Computed values

r2SCAN+rVV10 predicts that the (010) surface of PdCu4 [C2/m] (5.5 Å film) (remark: doubtful) has a D(E) averaged from about 0.2 eV below to about 0.2 eV above EF of 0.406 states/eV per atom.

PBEsol+SOC predicts that FePt [C2/m] has a net magnetic moment μ of 1.57 μB/atom. When FePt (P4/mmm) is measured, the net moment is 1.7 μB/atom.